Simulation summary

FeB-type titanium monosilicide in No. 62, no spin
functional: r²SCAN
formation energy per atom: -0.80 eV per atom
measured: TiSi (Pnma): formation enthalpy = -143 kJ/mol (mass spectrometry)

NaBaAlH6 in F-43m
functional: r²SCAN
formation energy per atom: -0.41 eV per atom

triclinic sodium chromium oxide Na4CrO5 in No. 1
functional: r2SCAN+U
formation energy per atom: -1.81 eV per atom

kesterite-type ZnCu2SiTe4
functional: r²SCAN
formation energy per atom: -0.23 eV per atom

B1 cadmium monoxide
functional: r²SCAN
formation energy per atom: -1.26 eV per atom
measured: formation enthalpy = -258.4 kJ/mol (298 K, Kubaschewski thermochemical tables)

orthorhombic intermetallic La12Co5In in No. 71
functional: r²SCAN
formation energy per atom: -0.10 eV per atom

Ba4GaSbO8 in Cmmm
functional: r²SCAN
formation energy per atom: -2.59 eV per atom

rhombohedral mercury indium selenide Hg3In2Se6 in No. 146
functional: r2SCAN+rVV10
formation energy per atom: -0.44 eV per atom

monoclinic lanthanum cobalt silicide La2CoSi in No. 11
functional: r²SCAN
formation energy per atom: -0.40 eV per atom

trigonal hafnium manganese antimonide HfMnSb2 in No. 164
functional: r²SCAN
formation energy per atom: -0.44 eV per atom

trigonal CoAs2O6 in No. 162
functional: r2SCAN+U
formation energy per atom: -1.44 eV per atom

orthorhombic dysprosium aluminum sulfide Dy7AlS5 in No. 63
functional: r²SCAN
formation energy per atom: -1.84 eV per atom

monoclinic cesium iron fluoride CsFeF3 in No. 15
functional: r2SCAN+U
formation energy per atom: -2.76 eV per atom

tetragonal HgLi2GeSe4 in No. 121
functional: r²SCAN
formation energy per atom: -0.76 eV per atom

Ce2Mn3Cu9As7 in P-6
functional: r²SCAN
formation energy per atom: -0.47 eV per atom

wolframite-type ScTaO4 in P2/c
functional: r2SCANh
formation energy per atom: -3.51 eV per atom